Computed values

crystal; symmetry; case; method; remark; result; experimental value
Bi4SeS; P-3m1; -; optPBE-vdW; -; density of states within about 0.4 eV of the Fermi level 0.506 states/eV per atom; -
TeO2Cl2; Fdd2; -; SevenNet-l3i5+D3(BJ) (machine-learned potential); -; volume 23.9 Å³/atom; -
YRu3AlSn; P-6m2; -; HISS; -; calculated band gap 0.00 eV; -
Bi2Se2S; R3m; -; TASK; -; mean electron mass 0.22 m_e; -
rubidium monouranate; I4/mmm; -; TASK; -; calculated band gap 2.39 eV; -
LaNi; Cmcm; +2% biaxial strain in the (001) plane; HSE; -; calculated band gap 0.00 eV; unstrained LaNi (Cmcm): band gap 0 eV (a metal, no gap)
ε-indium(II) selenide; -; +1.2% strain applied along the [11-20] axis; evGW0@r²SCAN; -; calculated band gap 1.36 eV; unstrained InSe (P-6m2): band gap 1.31 eV (4 K, near-band-edge photoluminescence peak)
WPd3; Pm-3n; -; TPSS; -; density of states within about 0.2 eV of the Fermi level 0.364 states/eV per atom; -
Ga4NP3; P3m1; -; r²SCAN; -; volume 18.0 Å³/atom; -
ScTi2N3; P-3m1; -; HSE03; -; calculated band gap 0.00 eV; -
Pb4MnSe2Te3; I4mm; (001)-plane biaxial strain: -1.2%; MACE-MPA-0 (machine-learned potential); not the ground state; "energy relative to the unstrained cell 2.943 meV/atom; mean in-plane stress, positive in tension -1.284 GPa"; -
C8H6Te2; P2_1/c; -; r²SCAN+rVV10; -; energy of formation 0.19 eV/atom; -
Cd6S2SeTe3; P3m1; (10-10)-plane biaxial strain: -2.4%; Stillinger-Weber (force field); -; volume 28.8 Å³/atom; -
Sr2SnMg2Se5; I4mm; -; r²SCAN-L; doubtful: it includes the strain energy of another functional's geometry; energy of formation -1.43 eV/atom; -
Ag4Au4Al; Cm; (001)-plane biaxial strain: +1%; r²SCAN; -; "longest distance from Ag to its first shell of neighbours 3.012 Å; strain normal to the (001) plane -1.502 %"; -
Ba2Lu2O5; P4/mmm; -; WC; -; mean electron mass 0.68 m_e; -
La2Co2Ga; R-3m; -; r²SCAN+rVV10; -; energy of formation -0.11 eV/atom; -
C12H8AgN5S3; C2; -; HSE06+D3(BJ); doubtful; calculated band gap 0.27 eV; -
R-phase bismuth iron oxide; -; +3.6% shear, axes [0001] and [11-20]; LC-ωPBE; -; calculated band gap 8.57 eV; -
Li8TiSnO8; Amm2; -; r²SCAN; doubtful; hole mass (harmonic mean over directions) 2.174 m_e; -
Sr2Co3Ag4; Fmmm; -; MACE-MPA-0 (machine-learned potential); "not the ground state; without LO-TO splitting"; top optical phonon 151 cm-1; -
ZrNi7; P-6m2; lattice fixed to that of NbNi7; r²SCAN; -; net moment 0.26 μB/atom; -
Sc6ZrTi; Pmm2; -; SOGGA11; -; net moment 0.11 μB/atom; -
In2Al4As5Bi; P3m1; -; r²SCANh; -; calculated smallest direct gap 0.733 eV; -
BaBiSe2F; P4/nmm; +1.5% uniaxial strain along [110]; HSE; doubtful: two programs disagree under PBEsol; hole mass (harmonic mean over directions) 0.259 m_e; -
open-framework elemental silicon (Si24); -; -; LDA; -; hole mass (harmonic mean over directions) 0.295 m_e; Si (Fd-3m): hole mass 0.537 m_e
IrC4N2H4Br2; Cmmm; -; PBEsol+SOC; doubtful: a missing or small moment may come from starting with too little spin, or none; density of states within about 0.4 eV of the Fermi level 0.235 states/eV per atom; -
Ag2GaBSe4; Aem2; -; GGA-PBEsol; -; energy of formation -0.20 eV/atom; -
Fe6SnSi; P4/mmm; +2.4% strain applied along the [110] axis; GGA-PBEsol; -; net moment 1.39 μB/atom; -
RuNi3Pt2; P3m1; -; PET-OMat-S (machine-learned potential); -; lowest optical phonon at the zone centre (negative if imaginary) 44.52 cm⁻¹; -
Hf2Cu2AlSiAs2; P-4m2; -; PET-OMat-S (machine-learned potential); -; lowest optical phonon at the zone centre (negative if imaginary) 68.78 cm⁻¹; -
In2Ga3P4As; Cm; at 6 GPa; GGA-PBEsol; -; hole mass (harmonic mean over directions) 0.196 m_e; -